orthorhombic NaAgS in Cmme, orthorhombic by DFT (PBEsol) → V/N 23.6 Å^3/atom
AgGa3As2Te2 in P-4m2 by PET-MAD-S 1.6 (machine-learned potential) → V/N 26.6 Å^3/atom
cubic Laves phase TiCr2 by HISS → V/N 12.8 Å^3/atom [measured: TiCr2 (P63/mmc): volume = 14.05 Å³/atom (diffraction)]
GaAl4SbAs4 in Imm2, at 6 GPa by DFT (PBEsol) → V/N 22.2 Å^3/atom
rhombohedral ZrPtSi2 in R-3m, rhombohedral by DFT (PBEsol) → V/N 16.1 Å^3/atom
tetragonal GaO in I4/mmm, tetragonal by DFT (r2SCAN) → V/N 13.7 Å^3/atom
orthorhombic B4PAsSb2 in Pmm2, orthorhombic by DFT (r2SCAN) → V/N 15.3 Å^3/atom
tetragonal ordered Y2Si0.5Ge0.5S in I-4m2, tetragonal by HSEsol → V/N 22.6 Å^3/atom